With rVV10, we obtain for C8H9N3O2S2 [P-1] an energy of formation of -0.20 eV/atom. Calculations on zinc pyrophosphate [P21/c] with SCAN yield a calculated band gap of 4.58 eV. With HLE17, we obtain for indium vanadate-V ((100) in-plane biaxial strain of -1%) a calculated smallest direct gap of 1.715 eV. With r2SCAN+SOC, we obtain for PuIr3B2 [P6/mmm] (+0.8% biaxial strain in the (0001) plane) a density of states within about 0.2 eV of the Fermi level of 0.569 states/eV per atom, a largest spin moment on one atom of 5.133 μB and a largest orbital moment on one atom, in size of 1.693 μB. Calculations on Li7Cu [Cmmm] with OFR2 yield a density of states within about 0.2 eV of the Fermi level of 0.379 states/eV per atom. With HSE, we obtain for silver tetracyanoborate [P-43m] ((001) in-plane biaxial strain of -1.6%) a calculated band gap of 6.02 eV. With r²SCAN, we obtain for Cr3NiSi4 [R3] a density of states within about 0.2 eV of the Fermi level of 0.673 states/eV per atom. Calculations on tetragonal dichromium boride with MS-PBEl yield a volume of 9.2 Å³/atom. Measurements on it find a volume of 9.67 Å³/atom (diffraction). With SevenNet-l3i5 (machine-learned potential), we obtain for La3Si2C2 [I4/mmm] a shear modulus (Hill average) of 34.00 GPa, a Young's modulus (Hill average) of 87.73 GPa, an elastic constant C11 of 115.7 GPa, an elastic constant C12 of 69.77 GPa, an elastic constant C13 of 40.53 GPa and an elastic constant C33 of 102.0 GPa. With PET-MAD-S 1.6 (machine-learned potential), we obtain for BiSb [R3m] a volume of 34.4 Å³/atom. With HSE06+D3, we obtain for TlInCl6 [C2] (-2.4% biaxial strain in the (001) plane) a calculated smallest direct gap of 3.939 eV, an energy relative to the unstrained cell of 5.620 meV/atom and a mean in-plane stress, positive in tension of -1.335 GPa. With LDA, we obtain for Fe3ZnCd2 [P4/mmm] a bulk modulus of 152 GPa.